Computed values

## zinc-blende aluminum arsenide (F-43m)
PET-OMAD-S (machine-learned potential) results
cell volume per atom: 22.9 Å³ per atom
measured: volume 22.67 Å³/atom (diffraction)

## beta-diplatinum silicide
LDA results
calculated bandgap energy: 0.00 eV